First-principles data

| Compound | Symmetry | Theory | Average volume per atom [A^3/atom] | experiment |
|---|---|---|---|---|
| Br4CMgY2 | P-3m1 | r2SCAN+rVV10 | 24.6 | - |
| ILa2S | R-3m | r2SCAN+rVV10 | 29.6 | - |
| In2LiS2Sb | I-4m2 | r²SCAN | 26.5 | - |
| CaLa2Po2Sb | P-3m1 | r2SCAN+rVV10 | 35.1 | - |
| InNaTe2 | Pna21 | r2SCAN+rVV10 | 37.9 | InNaTe2 (I4/mcm): volume 31.53 Å³/atom (diffraction) |
| GaIn2S3 | Cm | HSE06 | 27.7 | - |
| PdSbTa6 | Pm-3 | r²SCAN | 17.8 | - |
| SiW2 | I4/mcm | r²SCAN | 14.4 | - |
| SrSn5 | P6/mmm | r²SCAN | 28.7 | - |
| SrPtAs | P63/mmc | PBEsol | 23.1 | - |
| BC2Zr2 | I4/mmm | r²SCAN | 12.0 | - |
| rock-salt MgS | Fm-3m | r2SCAN+rVV10 | 17.5 | volume 17.61 Å³/atom (diffraction) |
| calcium hydride iodide | P4/nmm | optB86b-vdW | 23.2 | volume 24.70 Å³/atom (diffraction) |
| In2GeI4 | Pbam | r2SCAN+rVV10 | 38.6 | - |
| Na4WMo3O14 | P21 | r2SCAN+rVV10 | 12.1 | - |
| GaHf2Po2Sb | P-4m2 | r²SCAN | 26.6 | - |
| PtHfSe2S2 | R-3m | r2SCAN+D4 | 23.1 | - |
| Pb3LaTe4 | Pm-3m | r2SCAN+rVV10 | 34.7 | - |
| BaZn5 | Cmcm | r²SCAN | 19.6 | - |
| CeClN | P4/nmm | r2SCAN+rVV10 | 17.8 | - |
| SrIr2 | Fd-3m | r²SCAN | 19.0 | - |
| ordered GaSe0.75S0.25 | P3m1 | r2SCAN+D4 | 23.9 | - |
| CaH6IrLi | P3m1 | r²SCAN | 12.6 | - |
| α-germanium monoselenide | - | rev-vdW-DF2 | 23.4 | volume 22.91 Å³/atom (diffraction) |